Cd4ZnSeTe4 (R3m) was studied in PBEsol, where its second-order elastic constant C13 equals 30.21 GPa, its second-order elastic constant C33 equals 75.55 GPa, its second-order elastic constant C44 equals 13.50 GPa, its VRH Poisson's ratio equals 0.343, its longitudinal wave velocity of the polycrystalline aggregate equals 3.351 km s⁻¹ and its aggregate shear-wave velocity VS equals 1.640 km s⁻¹. Within r2SCAN+D3(BJ)-ATM, orthorhombic Sc4Se3O4 (Amm2) is found to have a hole effective mass (harmonic mean over directions) of 0.093 mₑ. orthorhombic LiNaLa2Sr2S2Se4 (Amm2) was studied in r2SCAN, where its density equals 4.440 g/cm3, its mean NN distance equals 2.718 Å, its lattice constant a equals 10.92 Å, its unit-cell edge length b equals 4.323 Å, its c equals 13.67 Å and its mean nearest-neighbour (NN) distance of sodium for a coordination number of 4 equals 2.662 Å. cubic TiZrBa2O6 (Fm-3m) was studied in AM05, where its theoretical band gap equals 2.27 eV. Experimentally, TiZrBa2O6 (alloy, Pm-3m) has a band gap of 3.3 eV (diffuse reflectance).